MgSiN2 (R-3m) by DFT-r2SCAN (remark: doubtful) -> E_f -1.13 eV atom⁻¹
ordered TiGa0.5Al0.5 (No. 123) by PET-OMat-S (machine-learned potential) -> average volume per atom 16.0 Å³/atom
(110)-oriented TaAlO4 surface (No. 109), 9.2 Å film by vdW-DF-C09 -> electron affinity 5.02 eV
ZrBaO3 (No. 65), neutral missing zirconium atom, under +0.8% of biaxial strain in the (110) plane, 30-atom cell, from the pure elements by DFT-PBE -> defect formation enthalpy ΔHf 16.03 eV
PtMo, slab model of the (100) surface, about 11 Å thick ({0001} on the underlying hexagonal axes), with Ti for the outermost Mo by DFT (LDA) -> D(E) averaged from about 0.2 eV below to about 0.2 eV above EF 1.062 states/eV per atom
(010)-oriented Ta3CN2 surface (No. 38), 4.5 Å film by DFT-PBEsol -> D(E) averaged from about 0.2 eV below to about 0.2 eV above EF 0.958 states/eV per atom
Mg3ZnS4 (R-3m), (11-20) surface, 7.3 Å film by PBEsol+D3 -> electron affinity 3.35 eV
Ga3AlN2AsP (Cm) by DFT-r2SCAN (remark: doubtful) -> D(E) averaged from about 0.4 eV below to about 0.4 eV above EF 0.059 states/eV per atom
(001)-oriented CuBaO2 surface (No. 63), 4.0 Å film by DFT-r2SCAN -> average nearest-neighbor distance ⟨dNN⟩ 2.016 Å, distance between the top and bottom atomic planes of the slab 2.397 Å, smallest interatomic separation 1.811 Å
InAuCuLu (No. 216) by DFT-PBEsol -> compression modulus 109 GPa
B2 HfRu (Pm-3m) by vdW-DF-cx -> E_f -0.78 eV atom⁻¹ [observed: formation enthalpy = -184 kJ/mol (by calorimetry)]
FeCo3 (P4/mmm) by DFT-PBE -> unit cell dimension a 2.506 Å, lattice parameter c 7.137 Å, mass per unit volume 8.621 g/cm3, average nearest-neighbor distance ⟨dNN⟩ 2.481 Å, smallest interatomic separation 2.473 Å
CuLiCo2O8 (No. 71) by DFT-PBE -> D(E) averaged from about 0.4 eV below to about 0.4 eV above EF 0.636 states/eV per atom, spin polarisation in the vicinity of the Fermi level -33.86 %, max. atomic spin moment ms 0.901 μ_B
alpha-Ga2O3 (R-3c) by DFT-PBE -> theoretical lowest direct bandgap 2.638 eV [observed: smallest direct gap = 5.3 eV (α (corundum))]
CdHgTe2 (P3m1) by MACE-MPA-0 (machine-learned potential) -> average volume per atom 36.9 Å³/atom
BiSbSeTe2 (No. 10), two-dimensional crystal, 1 layer by DFT-r2SCAN -> electron effective mass m* 0.11 mₑ
(11-20)-oriented Cu2Ag surface (No. 164), 6.7 Å film by DFT-PBEsol -> work function φ 4.36 eV
ordered NaAgSe0.5Te0.5 (No. 99) by DFT (LDA) -> average volume per atom 21.9 Å³/atom
(11-20)-oriented ordered Mg0.5Zn0.5O surface (No. 156), 6.6 Å film by r2SCAN+rVV10 -> theoretical energy gap 2.65 eV [observed: Mg0.5Zn0.5O (alloy): band gap = 4.5 eV (film, metastable solid solution)]
B2 NiAl (Pm-3m), neutral Al vacancy, 32-atom cell, Ni-rich by DFT-PBEsol -> defect formation enthalpy ΔHf 1.37 eV
CuAuNa4P2 (No. 12), neutral missing phosphorus atom, 32-atom cell by DFT-PBE -> theoretical largest energy gap near the Fermi level 0.581 eV, theoretical energy gap between occupied and unoccupied states 0.000 eV
ordered Sc0.6Ga0.4N (No. 12) by DFT-PBE -> average distance between Ga and its 6 nearest neighbours 2.195 Å
ordered Al0.75Ga0.25Te (No. 121) by DFT-PBE -> max. Γ phonon freq. (computed cell) 300.1 1/cm
(001)-oriented Ag2Sc surface (No. 139), 9.0 Å film by DFT-PBE -> surface formation energy 1.26 J/m²